At the r²SCAN level, CdO₃Rh (R-3) shows a mean atomic volume of 12.1 Å^3/atom.
At the r²SCAN level, Re2MnNiSi2 (Ama2) shows a mean atomic volume of 11.8 Å^3/atom.
According to r2SCAN+rVV10, Ag₂KS₄Ta (I-42m) has a mean atomic volume of 24.3 Å^3/atom.
At the r2SCAN+rVV10 level, AsAuSi (R3m) shows a mean atomic volume of 22.3 Å^3/atom.
At the GGA-PBE level, H₇KMnTi (C2/m) shows a mean atomic volume of 9.1 Å^3/atom.
At the r²SCAN level, HfNb₆PTi₂ (Cmcm) shows a mean atomic volume of 17.5 Å^3/atom.
In the lab, V2O5 (Pmmn) shows a volume of 12.65 Å³/atom (diffraction). At the r2SCAN+U level, V₂O₅ (divanadium pentoxide) (Fdd2) shows a mean atomic volume of 18.2 Å^3/atom.
At the r²SCAN level, TiH (titanium monohydride) (R-3m) shows a mean atomic volume of 10.0 Å^3/atom.
According to r²SCAN, SrLaAlO4 (Cmcm) has a mean atomic volume of 12.7 Å^3/atom.
According to r2SCAN+rVV10, FeI₃ (iron triiodide) (R-3) has a mean atomic volume of 34.6 Å^3/atom.
According to r²SCAN, B₆Ni₂₀Ta₃ (Fm-3m) has a mean atomic volume of 10.0 Å^3/atom.
At the r²SCAN level, CoOsRe (Ama2) shows a mean atomic volume of 13.1 Å^3/atom.
At the r2SCAN+rVV10 level, Bi₄O₅Te (P1) shows a mean atomic volume of 19.0 Å^3/atom.
According to r²SCAN, RhZr₂ (Fd-3m) has a mean atomic volume of 20.1 Å^3/atom.
In the lab, CsBrF6 (R-3) shows a volume of 17.48 Å³/atom (diffraction). At the r2SCAN+rVV10 level, CsBrF₆ (cesium hexafluorobromate(V)) (R-3) shows a mean atomic volume of 17.0 Å^3/atom.
According to rev-vdW-DF2, SBr2 (P21) has a mean atomic volume of 29.3 Å^3/atom.
At the r2SCAN+U level, GaMn₃O₆ (Ia-3) shows a mean atomic volume of 10.4 Å^3/atom.
In the lab, PbSiO3 (P2/c) shows a volume of 14.79 Å³/atom (diffraction). At the r²SCAN level, PbSiO₃ (lead(II) metasilicate) (I-4) shows a mean atomic volume of 17.7 Å^3/atom.
At the r²SCAN level, Li₃MgO₅Os (C2/c) shows a mean atomic volume of 8.9 Å^3/atom.
According to r²SCAN, CsK5O2I2 (Cmmm) has a mean atomic volume of 31.6 Å^3/atom.
Experiment gives AgF6Ti (P-1) a volume of 14.10 Å³/atom (diffraction). According to r2SCAN+U, AgF₆Ti (P2₁/c) has a mean atomic volume of 13.4 Å^3/atom.
According to r²SCAN, Mg₂NCl (magnesium nitride chloride) (P3m1) has a mean atomic volume of 14.8 Å^3/atom.
When MnSnF6 (R-3) is measured, the volume is 14.93 Å³/atom (diffraction). According to r2SCAN+U, MnSnF6 (R-3) has a mean atomic volume of 14.5 Å^3/atom.
According to r2SCAN+U, NaLiMn2O6 (C2/c) has a mean atomic volume of 12.0 Å^3/atom.
At the r²SCAN level, BOs₂ (P6₃/mmc) (without spin polarization) shows a mean atomic volume of 11.6 Å^3/atom.
According to r²SCAN, Ag₂FeO₃ (C2) has a mean atomic volume of 12.8 Å^3/atom.
At the r2SCAN+rVV10 level, OSe₃Th₂ (P-3m1) shows a mean atomic volume of 28.1 Å^3/atom.
According to r²SCAN, AsLa₂Te (I4₁/amd) has a mean atomic volume of 32.0 Å^3/atom.
At the r²SCAN level, Li4NiN2 (Cm) shows a mean atomic volume of 11.4 Å^3/atom.
According to HSE, CsHfO₃Tl (Cmcm) has a mean atomic volume of 22.5 Å^3/atom.
According to r2SCAN+rVV10, Ba2HgBi2 (Ibam) has a mean atomic volume of 39.4 Å^3/atom.
Experimentally, BaK2MnO8V2 (P-3m1) has a volume of 15.02 Å³/atom (293 K, diffraction). At the r2SCAN+U level, BaK₂MnO₈V₂ (P-3m1) shows a mean atomic volume of 14.8 Å^3/atom.